First-principles data

crystal; space group; system; experiment; functional; computed band gap [eV]
Sn2SSe3; P-3m1; -1% uniaxial strain along [1-100]; -; LDA; 0.3
BiSe; P63/mmc, no. 194; -; -; r²SCAN+D3(BJ); 0.0
NiS; P42/m, no. 84; -; NiS (hexagonal NiAs-type, low-temperature phase, P63/mmc): band gap = 0.15 eV (single crystal, optical reflectivity); PBE; 0.0
WC-type MoP; -; (0001) plane strained biaxially by +2%; unstrained MoP (P-6m2): band gap = 0 eV (a metal, no gap); LAK; 0.0
β-tridymite SiO2; -; (10-10) plane strained biaxially by +1.6%; unstrained SiO2 (quartz, P3121): band gap = 9.0 eV (approximate); r²SCAN; 5.9
Lu2CdS4; Fd-3m; -; band gap = 2.5 eV (powder, 300 K, optical); HSE06@PBE; 2.2
Be2PI; P3m1, no. 156; -; -; LDA (VWN); 1.4
BaAlBO3F2; P-62c, no. 190; -; optical gap = 7.52 eV (UV absorption edge); TPSS; 6.8
ilmenite-type MgSnO3; R-3; -1.5% biaxial strain in the (0001) plane; MgSnO3 (phase not stated): optical gap = 3.38 eV (film, direct allowed, spray-deposited from 1:1 Mg:Sn solution, annealed at 500 C, Tauc plot); PBE0@PBE; 5.3
Mo2SSe3; P3m1, no. 156; (0001) plane strained biaxially by +1.5%; -; MS2; 0.6
AgAlSSe; Cc, no. 9; -; -; PBE; 1.5
SnGeSeTe; Pmc21, no. 26; (100) plane strained biaxially by -2%; -; r²SCAN+rVV10; 0.6